formula & symmetry & case & functional & remark & result & measured \\
\hline
SrPbGe$_{2}$O$_{6}$ & Fm$\bar{3}$m & +1.5% uniaxial strain along [111], other dimensions held & SCAN0 & - & calculated band gap 2.21 eV & - \\
InGeTe$_{3}$ & R$\bar{3}$ & -4.5% biaxial strain in the (0001) plane & PET-MAD-S 1.6+D3(BJ) (machine-learned potential) & - & energy relative to the unstrained cell 36.57 meV/atom; mean in-plane stress, positive in tension -4.465 GPa & - \\
ordered W$_{0.6}$Mo$_{0.4}$N & Cm & +1% biaxial strain in the (001) plane & PBEsol & - & volume 10.2 Å³ per atom & - \\
C$_{5}$H$_{12}$N$_{2}$S & P2$_{1}$/c & at 2 GPa & MACE-MPA-0+D3(BJ) (machine-learned potential) & - & volume 8.7 Å³ per atom & C5H12N2S (P21/c) at ambient pressure: volume 9.82 Å³/atom (293 K, diffraction) \\
Ge2H4O2SSe & Pc & - & GAM & - & mean electron effective mass 0.72 electron masses & - \\
Na6H4ClF & C2/m & - & PBEsol & - & volume 15.2 Å³ per atom & - \\
C$_{16}$H$_{12}$O$_{2}$ & P2$_{1}$/c & - & r2SCAN+D3(BJ) & doubtful: the cell isn't fully relaxed & mean electron effective mass 4.57 electron masses & - \\
Hf$_{3}$FeCu & Fmmm & - & PET-OMat-S (machine-learned potential) & - & formation energy -0.14 eV per atom & - \\
In$_{3}$Al$_{2}$B$_{2}$N$_{7}$ & I4mm & at 6 GPa & PBEsol & - & density of states within about 0.4 eV of the Fermi level 0.102 states/eV per atom & - \\
ErV$_{2}$ & P6/mmm & - & r²SCAN & - & volume 18.0 Å³ per atom & - \\
ZnPd2In & P4/mmm & - & vdW-DF-cx & - & volume 15.6 Å³ per atom & - \\
Ta$_{2}$Si & I4/mcm & - & r²SCAN & - & lattice constant a 6.172 Å; lattice constant c 5.044 Å; density 13.48 g/cm³; mean distance to the nearest neighbour 2.595 Å; shortest distance from Si to its first shell of neighbours 2.522 Å; longest distance from Si to its first shell of neighbours 2.631 Å & a = 6.157 Å (tetragonal), density 13.5 g/cm³ (C16) \\
V$_{6}$MnCo & Cmmm & Cmmm order & PBEsol & - & formation energy -0.17 eV per atom & - \\
SrZrSe$_{3}$ & Pnma & -1% uniaxial strain along [001] & HSE12s & - & calculated band gap 0.89 eV & - \\
Mn4Pt2LiCu & C222 & - & PBEsol & - & density of states within about 0.2 eV of the Fermi level 0.535 states/eV per atom; spin polarisation near the Fermi level 3.34 %; largest spin moment on one atom 3.318 μB & - \\
MgCu5S3Te3 & P3m1 & - & r²SCAN & - & density 5.269 g/cm³; mean distance to the nearest neighbour 2.339 Å; lattice constant a 3.793 Å; lattice constant c 20.77 Å; mean distance from the Cu site to its 4 nearest neighbours 2.401 Å & - \\
Pd2NiSn4 & R-3m & - & rev-vdW-DF2 & doubtful: it includes the strain energy of another functional's geometry & formation energy -0.37 eV per atom & - \\
ordered Ga$_{0.5}$Al$_{0.5}$BP$_{2}$ & P3m1 & - & PET-MAD-S 1.6 (machine-learned potential) & without LO-TO splitting & highest zone-center phonon frequency 749 cm⁻¹ & - \\
MnCoSn & Cmcm & - & HSE06 & doubtful: it relaxed to a cell whose proportions differ from the given one's by over 8% & volume 17.0 Å³ per atom & - \\
Hf4NbS8Te2 & P3m1 & -1% uniaxial strain along [11-20] & r2SCAN+rVV10 & - & density of states within about 0.4 eV of the Fermi level 0.281 states/eV per atom; energy relative to the unstrained cell 0.875 meV/atom; uniaxial stress, positive in tension -1.224 GPa & - \\
Ag$_{2}$Cu$_{2}$O$_{3}$ & I4$_{1}$/amd & at 6 GPa & PBEsol & - & calculated band gap 0.00 eV & Ag2Cu2O3 (I41/amd): optical gap 2.2 eV (direct, RF magnetron sputtered film) \\
Co3Ag3Cu & Cm & - & PBEsol+DMFT & - & largest lasting moment of a d shell in the paramagnet 1.450 μB; largest instantaneous moment of a d shell 1.794 μB; mass enhancement of the quasiparticles 4.470 & - \\
Sn2As2Te5 & P3m1 & P3m1 order with 21% unlike pairs & r2SCAN+rVV10 & - & volume 29.8 Å³ per atom & - \\
ordered Mg$_{0.5}$Cd$_{0.5}$Se$_{0.75}$Te$_{0.25}$ & C2 & - & PBEsol & - & bulk modulus 47 GPa & - \\
AgCl & R3m & - & HSE06 & - & calculated smallest direct gap 2.649 eV; hole mass (harmonic mean over directions) 0.917 m_e & AgCl (Fm-3m): smallest direct gap 5.15 eV \\
CsMnNiCl$_{6}$ & P312 & - & LDA & - & net magnetic moment 0.67 μB per atom & - \\
LaCoNb$_{2}$O$_{7}$Br & P4/mmm & - & r²SCAN & - & lattice constant a 3.888 Å; lattice constant c 11.83 Å; density 5.347 g/cm³; mean distance to the nearest neighbour 2.054 Å; shortest distance from Br to its first shell of neighbours 2.749 Å; longest distance from Br to its first shell of neighbours 2.749 Å & - \\
LuSF & R$\bar{3}$m & +2.25% shear strain between [0001] and [11-20] & r2SCAN+D3(BJ)-ATM & - & hole mass (harmonic mean over directions) 0.547 m_e; energy relative to the unstrained cell 0.882 meV/atom; shear stress 0.693 GPa & - \\
NbW2Mo4 & C2/m & at 16 GPa & CHGNet 0.3.0 (machine-learned potential) & - & volume 15.5 Å³ per atom & - \\
CsAsO$_{2}$ & P3$_{1}$21 & - & r²SCAN & - & volume 22.5 Å³ per atom & - \\
Cs2ScAlF4Cl4 & I4/mmm & on the lattice of Rb2ScAlF4Cl4 & HSE06 & - & calculated band gap 6.25 eV & - \\
HgZn$_{6}$S$_{7}$ & R3m & - & PBEsol & - & volume 20.0 Å³ per atom & - \\